First-principles data

Formula	Symmetry	Case	Functional	Remark	Result	measured
SrMg2Ti2O7	P1	Cm order with 67% unlike pairs	r2SCAN	-	total-energy difference E − E(ordered Imm2) 124.1 meV/atom	-
Cs$_4$Au$_2$AsP	Amm2, No. 38	-1.6% uniaxial strain along [100]	r2SCAN	-	calculated electronic band gap 1.01 eV	-
Cu$_3$ZnAl$_2$	Imma, No. 74	-3.6% biaxial strain in the (001) plane, other dimensions held	PBEsol	-	calculated electronic band gap 0.00 eV	-
Ta2W3Sn	Cmmm	-	PBEsol	-	ΔE$_f$ 0.13 eV atom⁻¹	-
Mn$_2$CoPb	F-43m, No. 216	-	r2SCAN-L	-	ΔE$_f$ 0.33 eV atom⁻¹	-
Ca$_2$VCrF$_{10}$	P-1, No. 2	at 6 GPa	SevenNet-l3i5+D3(BJ) (machine-learned potential)	-	volume 12.4 Å^3/atom	-
KScSe$_2$	P4/mbm, No. 127	-	r2SCAN	-	ΔE$_f$ -1.53 eV atom⁻¹	-
Ag$_2$AlGaO$_4$	P2/m, No. 10	-	PBEsol	-	lowest optical-branch frequency at the BZ center (negative for an imaginary mode) 88.87 1/cm	-
CdHgOTe	P-4, No. 81	+1.5% biaxial strain in the (001) plane, other dimensions held	r2SCAN	-	strain-induced change in total energy 3.964 meV/atom; average of the two in-plane principal stresses (tension taken as positive) 1.793 GPa	-
double perovskite Ba₂MnWO₆	Fm-3m, #225	-	WC	not the ground state	largest single-site spin moment (m$_{max}$) 4.084 Bohr magnetons	ordered moment = 4.5 μB (cubic double perovskite, for Mn, 2 K, neutron powder diffraction)
RhCo$_3$Ag$_3$Au	P-4m2, No. 115	on the lattice of RhCo3Ag3Cu	BEEF-vdW	-	total magnetic moment per atom 0.74 μB/atom	-
C$_{26}$H$_{10}$F$_2$N$_4$S$_2$	P-1, No. 2	at 2 GPa	LAK	-	CBM effective mass 1.05 m₀	-